tetragonal Ni2B (dinickel boride) (I4/mcm)
functional: revPBE+D3
volume: 8.4 Å³/atom
experiment: volume = 8.82 Å³/atom (diffraction)